DFT results

Q: What does HSE give for a neutral S vacancy (site 2 of 4) in a sheet of Sn2PtS4Se2 (27-atom cell)?
A: The calculated widest gap in the density of states around EF is 1.385 eV and the calculated E_gap (HOMO-LUMO) is 1.385 eV.

Measurements on CoAsS (cobaltite, Pca21) find a band gap of 0.6 eV (298 K).
Q: What does DFT-LDA give for cobalt arsenic sulfide (CoAsS) in P2_13, #198?
A: The calculated widest gap in the density of states around EF is 0.867 eV and the calculated E_gap (HOMO-LUMO) is 0.867 eV.

Q: What does GGA-PBEsol give for As substituting for N in PNO in Cc (6.25% As) (remark: doubtful: the cell isn't fully relaxed)?
A: The calculated widest gap in the density of states around EF is 3.351 eV and the calculated E_gap (HOMO-LUMO) is 3.351 eV.

When undoped SiO2 (P42/mnm) is measured, the optical gap is 8.75 eV (single crystal, 290 K, optical absorption threshold).
Task: estimate the r²SCAN result for Pb substituting for Si in stishovite (SiO2) in P42/mnm (1 in 16).
Answer: calculated widest gap in the density of states around EF 4.110 eV and calculated E_gap (HOMO-LUMO) 4.110 eV

Q: What does r²SCAN give for Ga_Ge in YAlGeO5 in Pbam, #55 (1 of 4 replaced)?
A: The calculated widest gap in the density of states around EF is 4.644 eV and the calculated E_gap (HOMO-LUMO) is 0.000 eV.

Task: estimate the r2SCAN0 result for Cs2AgAuCl6 in I4/mmm (remark: doubtful).
Answer: calculated widest gap in the density of states around EF 2.302 eV

Task: estimate the r²SCAN result for ordered In0.2Ga0.8Sb in I-4, #82.
Answer: calculated widest gap in the density of states around EF 0.305 eV and calculated E_gap (HOMO-LUMO) 0.305 eV

Task: estimate the HSE result for Ga2AlAs3 in C2221.
Answer: calculated widest gap in the density of states around EF 1.829 eV and calculated E_gap (HOMO-LUMO) 1.829 eV

Task: estimate the DSH result for Cs_Rb^0 in Cs2RbGaF6 in Fm-3m, #225 (calculated in a cell of 40 atoms).
Answer: calculated widest gap in the density of states around EF 11.90 eV and calculated E_gap (HOMO-LUMO) 11.90 eV

Task: estimate the GGA-PBEsol result for Mg_Ca in calcium sulphate (CaSO4) in P6_422, #181 (1 of 6 replaced).
Answer: calculated widest gap in the density of states around EF 5.614 eV and calculated E_gap (HOMO-LUMO) 5.614 eV

Task: estimate the HSE result for Au_Pd (6-fold site) in MgPd3O6 in Cmmm, #65 (1 of 12 replaced) (remark: doubtful).
Answer: calculated widest gap in the density of states around EF 0.952 eV

Q: What does MS1 give for Pb_In (site 2 of 2) in Y2ScIn3Se6 in C2/m, #12 (1 of 12 replaced)?
A: The calculated widest gap in the density of states around EF is 0.427 eV and the calculated E_gap (HOMO-LUMO) is 0.000 eV.